Computed values

| Crystal | Space group | System | Method | Remark | Result | lab value |
|---|---|---|---|---|---|---|
| SiO2 | Ima2 | +4.5% shear strain between [001] and [100] | LDA | - | calculated direct band gap 6.665 eV | unstrained SiO2 (P42/mnm): optical gap = 8.75 eV (single crystal, 290 K, optical absorption threshold) |
| LaO | Fm3̄m, no. 225 | using the SmO cell parameters | r2SCAN | - | calculated electronic band gap 0.0 eV | unstrained LaO (NaCl type, Fm-3m): band gap = 0 eV (metallic, no gap) |
| W₂Ag | P3̄m1, no. 164 | - | MACE-MPA-0 (machine-learned potential) | - | formation energy from the elements 0.5 eV per atom | - |
| PdCo₂ | P3̄m1, no. 164 | - | PBE | doubtful: it includes the strain energy of another functional's geometry | formation energy from the elements 0.1 eV per atom | - |
| ZnCdS2 | P4/mmm | - | PBEsol | - | formation energy from the elements -0.5 eV per atom | - |
| Cs₂TaNbO₆ | Pmm2, no. 25 | -2.4% (001) biaxial strain | WC | - | volume per atom 17 Å^3/atom | - |
| Pb₂HfSnO₆ | Pmm2, no. 25 | - | MACE-MPA-0 (machine-learned potential) | without LO-TO splitting | highest phonon wavenumber at q = 0 (without LO–TO splitting) 678 cm^-1 | - |
| AuPd₂Ge | Fm3̄m, no. 225 | - | PBE | - | volume per atom 16 Å^3/atom | - |